compound; symmetry; method; result; lab value
YCu2Zn4; I4/mmm; r2SCAN meta-GGA; "electric field gradient (EFG) Vzz at yttrium nuclei 0.10 ×10²¹ V/m²; Y-site field-gradient asymmetry parameter 0.00; electric field gradient (EFG) Vzz at copper nuclei -2.65 ×10²¹ V/m²; Cu-site field-gradient asymmetry parameter 0.00; Cu quadrupolar coupling magnitude 14.1 MHz; highest Cu NQR frequency 7.05 MHz"; -
MgNiPtAl; F-43m, no. 216; r2SCAN meta-GGA; "elastic constant C11 163 GPa; elastic constant C12 148 GPa; elastic constant C44 92.3 GPa"; -
RbAlTe2; I4/mcm, no. 140; r²SCAN+rVV10; average volume per atom 33.7 Å3/atom; -
Zr2Fe2GeSiC; Cm; r2SCAN meta-GGA; K0 162 GPa; -
Co5Al4Si; P4/mmm; r2SCAN meta-GGA; "ρλ figure of merit along the worst transport axis 20.9 ×10⁻¹⁶ Ω m²; current spin polarization 30 %"; -
K2EuO3; C2/c; r2SCAN meta-GGA; average volume per atom 17.2 Å3/atom; -
Pd5Ge; Cmmm, no. 65; r2SCAN meta-GGA; K0 177 GPa; -
Ba6AuZn5; Cmmm; r2SCAN meta-GGA; "rigidity modulus 14.7 GPa; Young's modulus 36.9 GPa; Poisson's ratio 0.25; density ρ 5.57 g/cc; bulk modulus B 24.8 GPa; universal anisotropy factor AU 0.08"; -
RbKAgP; P21/m, no. 11; r²SCAN+rVV10; "hole effective mass at 6° from [101] 3.2 m0; b-axis hole effective mass 4.0 m0; hole effective mass at 3° from [10−1] 9.8 m0"; -
MnThSe3; Cmcm, no. 63; r²SCAN shifted to the HSE06 gap; "refractive index extrapolated to infinite wavelength 2.93; electronic contribution to the dielectric constant 8.56; refractive index at 589 nm 3.32; Δn (long-wavelength limit) 0.086; double refraction for 589 nm light 0.057; photon energy at which the direct absorption coefficient reaches 1 μm⁻¹ 2.18 eV"; -
MnHPO3; P21/c; r²SCAN+U; me* 5.30 m0; -
K2NaNpO5; Immm, no. 71; r²SCAN shifted to the HSE06 gap; "refractive index extrapolated to infinite wavelength 1.83; electronic contribution to the dielectric constant 3.35; refractive index at 589 nm 1.89; Δn (long-wavelength limit) 0.041; double refraction for 589 nm light 0.025; constringence 20"; -
C3H5N5O; P21/c, no. 14; r²SCAN+rVV10; average volume per atom 9.0 Å3/atom; volume = 9.49 Å³/atom (diffraction)
NaVO2; C2/m; r²SCAN+U; "rate of change of the band gap with pressure -6.1 meV/GPa; calculated derivative of the band gap with respect to ln V 0.76 eV; calculated aV (lowest direct gap) 0.81 eV; d(log moment)/d(log volume) 0.26; bulk modulus B 125 GPa"; -
RbTl3Br4; Cmmm, no. 65; r²SCAN+rVV10; "me*[001] 0.29 m0; electron mass parallel to the a-axis 0.29 m0; me*[010] 0.99 m0"; -
WRu5Ga4; P4/mmm, no. 123; r2SCAN meta-GGA; "mean Bader charge on tungsten atoms 0.83 e; mean Bader charge on ruthenium atoms -0.61 e; mean Bader charge on gallium atoms 0.55 e"; -
Zr2SbSe2; R-3m, no. 166; r²SCAN+rVV10; "Zr–Se nearest-neighbor distance 2.70 Å; Zr–Sb nearest-neighbor distance 2.91 Å"; -
SrGe3Se4; Pm; r²SCAN+rVV10; "ratio of bulk to shear moduli (K/G) 1.64; longitudinal sound velocity vL 3.64 km s⁻¹; shear wave velocity 2.11 km s⁻¹; Debye sound velocity vD 2.34 km s⁻¹; TD 240 K; minimum lattice thermal conductivity 0.52 W/m-K"; -
Ba3Mg2PuO9; P-3m1, no. 164; r2SCAN meta-GGA; "magnitude of the Pu spin magnetic moment with spin-orbit coupling 1.07 μB; total spin mag. moment incl. SO coupling 1.00 μB per formula unit"; -
Ca2Cu3AgGa4; P-4m2, no. 115; r2SCAN meta-GGA; "Im ε_inter at ħω = 0.5 eV 61; Im ε_inter at ħω = 0.75 eV 40; Im ε_inter at ħω = 1 eV 26; Im ε_inter at ħω = 1.25 eV 19; Im ε_inter at ħω = 1.5 eV 19; Im ε_inter at ħω = 2 eV 12"; -
CsPt2S3; R-3m, no. 166; r²SCAN+SOC; "magnitude of the valence-band spin splitting 0.00 meV; valence-band spin-splitting coefficient α 0.00 eV Å; spin splitting ΔCB 0.00 meV; spin-splitting parameter α of the conduction band 0.00 eV Å"; -
InAlRuO6; P-31c, no. 163; r2SCAN meta-GGA; "Al quadrupolar coupling magnitude 0.629 MHz; highest Al NQR frequency 0.189 MHz; electric field gradient (EFG) Vzz at ruthenium nuclei 3.14 ×10²¹ V/m²; Ru-site field-gradient asymmetry parameter 0.00; Ru quadrupolar coupling magnitude 34.9 MHz; highest Ru NQR frequency 10.5 MHz"; -
TaNb4W4; I4/mmm, no. 139; r2SCAN meta-GGA; K0 233 GPa; -
Rh4IrAl5; P4/mmm, no. 123; r2SCAN meta-GGA; "elastic constant C11 369 GPa; elastic constant C12 148 GPa; elastic constant C13 150 GPa; elastic constant C33 367 GPa; elastic constant C44 126 GPa; elastic constant C66 127 GPa"; -